{"formula": "NbVCN", "sg": "P-6m2", "xc": "r²SCAN+SOC", "DOS within ~0.2 eV of EF [states/eV per atom]": 0.472, "highest spin magnetic moment among all atomic sites [μB]": 0.762, "largest orbital moment magnitude on any atom [μB]": 0.024}
{"formula": "Si5C", "sg": "P3m1", "xc": "r²SCAN+rVV10", "mean atomic volume [A^3/atom]": 17}
{"formula": "Li2HgBr2I2", "sg": "P1", "xc": "WC", "remark": "doubtful: it includes the strain energy of another functional's geometry", "formation energy per atom [eV per atom]": -1.1}
{"formula": "ordered GaAs0.5Sb0.5", "sg": "Cm", "case": "+3% [100] uniaxial strain, lateral dimensions fixed", "xc": "DFT-PBEsol", "minimum optical phonon frequency ω_min at the Γ point (imaginary modes negative) [cm-1]": 48.08}
{"formula": "ordered CsSr0.5Ca0.5Br3", "sg": "Fm-3m", "xc": "PET-MAD-S 1.6 (machine-learned potential)", "longitudinal sound velocity vl (polycrystalline) [km s⁻¹]": 3.078, "shear sound speed (polycrystalline) [km s⁻¹]": 1.718, "Debye temperature derived from elastic moduli [K]": 167.0}
{"formula": "NbPt2 intermetallic", "sg": "Immm", "case": "(001) biaxial strain, ε = +1.6%", "xc": "DFT (r2SCAN)", "remark": "without LO-TO splitting", "highest phonon wavenumber at q = 0 (without LO–TO splitting) [cm-1]": 178}
{"formula": "PdAuSn4", "sg": "P4/mmm", "xc": "DFT (r2SCAN)", "formation energy per atom [eV per atom]": -0.2}
{"formula": "3R-AgInO2", "case": "+2.4% [1-100] uniaxial strain, lateral dimensions fixed", "observed": "unstrained AgInO2 (3-layer polytype, R-3m): highest zone-centre phonon 614 cm⁻¹ (powder, Raman)", "xc": "HSEsol", "remark": "without LO-TO splitting", "highest phonon wavenumber at q = 0 (without LO–TO splitting) [cm-1]": 621}
{"formula": "hexagonal InFeO3", "sg": "P63/mmc", "case": "P = 6 GPa", "observed": "InFeO3 (P63/mmc) at ambient pressure: a = 3.326, c = 12.191 Å (298 K, synchrotron X-ray powder diffraction)", "xc": "DFT (r2SCAN)", "remark": "not the ground state", "lattice parameter along the a axis [Å]": 3.325, "lattice parameter c [Å]": 12.04, "mass density [g/cc]": 6.301, "average nearest-neighbor distance [Å]": 1.996, "minimum first-shell distance around Fe [Å]": 1.919, "maximum first-shell Fe–neighbour separation r_max [Å]": 1.982}
{"formula": "Re7Os", "sg": "P-6m2", "xc": "DFT (LDA)", "mean atomic volume [A^3/atom]": 14}
{"formula": "zinc blende AlAs", "sg": "F-43m", "case": "[001]–[110] shear strain: +3%", "observed": "unstrained AlAs (F-43m): band gap 2.2 eV (298 K)", "xc": "RS-DDH", "calculated band gap [eV]": 2.0}
{"formula": "NaAgAl2S2Te2", "sg": "C2", "xc": "hybrid DFT (HSE06)", "calculated smallest direct gap [eV]": 2.799}
{"formula": "radium yttrium molybdenum oxide (Ra2YMoO6)", "sg": "Fm-3m", "case": "(001) biaxial strain, ε = -1.5%", "xc": "GAM", "DOS within ~0.2 eV of EF [states/eV per atom]": 0.442, "E_strained − E_unstrained [meV atom⁻¹]": 6.446, "direction-averaged in-plane stress σip (positive for tension) [GPa]": -4.116}
{"formula": "titanium zinc antimonide (Ti2ZnSb3)", "sg": "P-4m2", "xc": "PET-OMAD-S (machine-learned potential)", "minimum optical phonon frequency ω_min at the Γ point (imaginary modes negative) [cm-1]": 71.66}
{"formula": "ordered Ba0.5Sr0.25Ca0.25Te", "sg": "I4/mmm", "xc": "r²SCAN+D3(BJ)", "mean atomic volume [A^3/atom]": 39}
{"formula": "yttrium scandium nitride (YScN2)", "sg": "P3m1", "xc": "DFT-PBEsol", "remark": "without LO-TO splitting", "highest phonon wavenumber at q = 0 (without LO–TO splitting) [cm-1]": 600}
{"formula": "ordered RhZn2Ge0.5Si0.5", "sg": "P-6m2", "xc": "MACE-MPA-0 (machine-learned potential)", "minimum optical phonon frequency ω_min at the Γ point (imaginary modes negative) [cm-1]": 74.26}
{"formula": "ordered Mg0.6Hg0.4O", "sg": "R-3m", "xc": "DFT-PBEsol", "calculated band gap [eV]": 0.3}
{"formula": "lanthanum rhodium phosphide (LaRhP)", "sg": "I41md", "xc": "optB88-vdW", "mean atomic volume [A^3/atom]": 21}
{"formula": "zirconium telluride (ZrTe)", "sg": "P4/nmm", "xc": "DFT-PBEsol", "minimum optical phonon frequency ω_min at the Γ point (imaginary modes negative) [cm-1]": 65.44}
{"formula": "ZrS2", "sg": "R-3m", "observed": "ZrS2 (P-3m1): band gap 1.68 eV (n-type)", "xc": "HISS+SOC", "calculated band gap [eV]": 1.9}
{"formula": "PtSBr2", "sg": "P21/m", "case": "+2% biaxial strain parallel to (100), zero out-of-plane strain", "xc": "HISS", "calculated smallest direct gap [eV]": 2.660}
{"formula": "ordered Hf1.5Ti0.5BiP", "sg": "P3m1", "xc": "SG4", "calculated band gap [eV]": 0.0}
{"formula": "Cs2RuZnC6N6", "sg": "Fm-3m", "xc": "MACE-MPA-0 (machine-learned potential)", "formation energy per atom [eV per atom]": -0.3}